Computed values

Q: What does r²SCAN+rVV10 give for the ZrNb2C(100) surface in Cmmm?
A: The surface energy is 2.47 J/m².

Task: estimate the r²SCAN+rVV10 result for the TiTe5(041) surface in Cmcm.
Answer: WF 4.66 eV

Task: estimate the HSE06 result for Ba2InO3F in P4/nmm.
Answer: theoretical Eg^dir 4.44 eV and theoretical E_gap with SO coupling 3.62 eV
As measured, it has a band gap of 4.28 eV (powder, diffuse reflectance).

Q: What does HSE06 give for HgGa4Sb4Te in R3m?
A: The atomic volume is 30.1 Å^3/atom.